DFT results

crystal  space group  case  measured  functional  result
hexagonal ZnS  P63mc  at 10 GPa  ZnS (sphalerite, F-43m) at ambient pressure: band gap = 3.6 eV (at Γ)  mBJ  theoretical smallest direct gap 4.164 eV
brookite TiO2  Pbca  +3.6% shear strain between [001] and [100]  unstrained TiO2 (brookite, Pbca): band gap = 3.3 eV (approximate value)  LDA  theoretical smallest direct gap 2.176 eV
monoclinic Ca2ZrSnS6  P21/c  +1.6% biaxial strain in the (001) plane  -  r2SCAN  theoretical smallest direct gap 0.851 eV
monoclinic ordered AlP0.25As0.25Sb0.5  Cm  +3% uniaxial strain along [001], other dimensions held  -  RS-DDH  theoretical smallest direct gap 1.525 eV
Sr3Al3Si2SbO14  P321  +1.5% biaxial strain in the (0001) plane, other dimensions held  -  PBEsol  theoretical smallest direct gap 3.973 eV
orthorhombic SrMg2O3  Immm  -  -  HSE06  theoretical smallest direct gap 4.980 eV; reciprocal of the direction-averaged inverse hole effective mass 0.886 m0
Mg2Zn2SeTe3  P-4m2  -  -  evGW0@PBEsol  theoretical smallest direct gap 2.785 eV; optical transition energy (median) 6.000 eV
monoclinic SiO2  C2/m  -  SiO2 (P42/mnm): optical gap = 8.75 eV (single crystal, 290 K, optical absorption threshold)  B3LYP  theoretical smallest direct gap 8.346 eV
orthorhombic ordered In0.25Al0.75P  Amm2  on the lattice of GaAl3P4  -  GW (G0W0 from HSE06)  theoretical smallest direct gap 2.355 eV
monoclinic ordered Cd0.25Zn0.75Se0.125S0.125Te0.75  Cm  -  -  HSE06  theoretical smallest direct gap 1.693 eV
triclinic C8H5IN4  P-1  at 3 GPa  -  HSE06+D3(BJ)  theoretical smallest direct gap 3.373 eV
cubic Cs3ScF6  Fm-3m  -  -  B1WC  theoretical smallest direct gap 8.268 eV
rhombohedral ScWN3  R3c  on the lattice of YWN3  -  HSE06  theoretical smallest direct gap 2.488 eV
TiSi3O8  P2/m  -  -  PBE0  theoretical smallest direct gap 3.567 eV
ordered Hf0.75Ti0.25S2  -  two-dimensional crystal, +3% biaxial strain in its plane  -  GW (G0W0 from PBE)  theoretical smallest direct gap 2.663 eV
monoclinic Ga2Al4P5As  Cm  +1% biaxial strain in the (001) plane  -  mBJ  theoretical smallest direct gap 2.376 eV